Formula; Space group; Case; Theory; Remark; Result; measured
Pb₅ZnSTe₅; P3m1; -; DFT-r2SCAN; -; average volume per atom 41 A^3/atom; -
TiAl7; Fm-3m; -; DFT-r2SCAN; -; average volume per atom 16 A^3/atom; -
WS₂; -; atomically thin sheet, +1% biaxial strain in its plane; Stillinger-Weber (force field); -; "strain energy per atom 2.689 meV per atom; mean normal membrane stress (tension positive) 1.492 N/m"; -
Pb₅MgSe₃Te₃; P3m1; -; DFT-HSE06; -; calculated Eg^dir 1.004 eV; -
Pd₆NiAu; P4/mmm; spins ferromagnetic; DFT-r2SCAN; doubtful; total magnetic moment per atom 0.3 μB/atom; -
PSe₂; R3̄m; -; HSE06+D3(BJ); -; calculated electronic band gap 0.0 eV; -
Sc₂Si₄O₁₁; P1̄; -; evGW0@r²SCAN; -; calculated Eg^dir 7.571 eV; -
ZrSnPt2Se8; C2/m; -; rev-vdW-DF2; doubtful: the gap is so narrow that the bands may be inverted; hole effective mass (harmonic mean over directions) 0.324 m₀; -
CaZn₂O₃; P3m1; at 6 GPa; DFT-PBEsol; -; average volume per atom 13 A^3/atom; -
KOsAlH6; P312; -; WC; -; calculated Eg^dir 2.419 eV; -
Fe₅Co₃PtNi; P4mm; -0.5% uniaxial strain along [110]; MACE-MPA-0 (machine-learned potential); doubtful: it relaxed to a cell whose proportions differ from the given one's by over 8%; "strain energy per atom 0.099 meV per atom; axial stress under uniaxial loading (tensile positive) -0.505 GPa"; -
Nb₄O₅; P4₂/nmc; -1.2% biaxial strain in the (100) plane; vdW-DF-cx; -; DOS near EF (about ±0.4 eV) 0.299 states/eV per atom; -
Zr₃Ti₃Ta₂N₂; Fmmm; -; HISS; -; average volume per atom 16 A^3/atom; -
C₂N₂O₆S₂; C2/c; at 1.5 GPa; r²SCAN+D3(BJ); -; average volume per atom 12 A^3/atom; -
SnCl₃Br; Pmn2₁; at 1 GPa; r²SCAN+D3(BJ); -; calculated electronic band gap 3.1 eV; -
WRu; Imma; -; PET-OMat-S (machine-learned potential); -; average volume per atom 15 A^3/atom; -
Au6InAl; P4/mmm; on the lattice of Pt6InAl; HSE12s; -; calculated electronic band gap 0.0 eV; -
PrCoSi; P4/nmm; -; DFT-PBEsol; -; heat of formation -0.7 eV atom⁻¹; -
Au₆Al; R3̄; at 10 GPa; DFT-r2SCAN; -; DOS near EF (about ±0.2 eV) 0.294 states/eV per atom; -
Li2PbGeS3Se; Cmc21; Cm order with 39% unlike pairs; DFT-PBEsol; -; "hole effective mass (harmonic mean over directions) 0.606 m₀; total energy minus that of the Cm configuration in which 50% of pairs are unlike 0.628 meV per atom"; -
Ir3CuAl4; I4/mmm; I4/mmm order with 42% unlike pairs; DFT-PBEsol; -; heat of formation -0.8 eV atom⁻¹; -
MgV₂O₅; Cmcm; +2.4% uniaxial strain along [001]; PET-OMat-S (machine-learned potential); -; "strain energy per atom 2.100 meV per atom; axial stress under uniaxial loading (tensile positive) 2.164 GPa"; -
RuNi₃Pt₂; P3m1; -; DFT-PBEsol; -; "crystallographic density Dx 14.52 g/cm3; average nearest-neighbor distance ⟨dNN⟩ 2.510 Å; length of lattice vector a 2.647 Å; unit-cell parameter c 12.58 Å; average of the 12 shortest interatomic distances from the Pt site 2.707 Å"; -
Cu₂SiSeS₂; Cc; -; DFT-r2SCAN; -; K0 83 GPa; -
I2Br; C2; +0.5% uniaxial strain along [100]; evGW0@r²SCAN; doubtful: the step to a band edge, which was taken from another method's bands, may not hold here; calculated electronic band gap 2.8 eV; -
Ta₅Mn₄Co; P4/mmm; at 16 GPa; DFT-PBEsol; -; "reflectance R at λ = 589 nm 60.38 %; index of refraction at 589 nm 5.027; extinction coefficient at 589 nm 3.798; index of refraction at 193 nm 1.432; extinction coefficient at 193 nm 3.233"; -
Pb₂SnCdTe₄; R3̄m; -; DFT-r2SCAN; -; heat of formation -0.4 eV atom⁻¹; -
LaAu2PdGa2; P-3m1; -; PET-OMat-S (machine-learned potential); without LO-TO splitting; top zone-centre optical mode 171 cm⁻¹; -
Ga₂Te₂ClBr; P1; P1 order; rVV10; -; heat of formation -0.7 eV atom⁻¹; -
Mn₂FeGe₃; Cmmm; -; DFT-PBEsol; -; total magnetic moment per atom 0.9 μB/atom; -
orthorhombic WO₃; Pbcn; at 8 GPa; DFT-r2SCAN; -; calculated Eg^dir 2.046 eV; WO3 (P21/c) at ambient pressure: smallest direct gap 3.5 eV (direct optical gap, photoelectrochemical)
UMn₂; Cmcm; -; DFT-r2SCAN; -; average volume per atom 14 A^3/atom; UMn2 (Fd-3m): volume 15.28 Å³/atom (diffraction)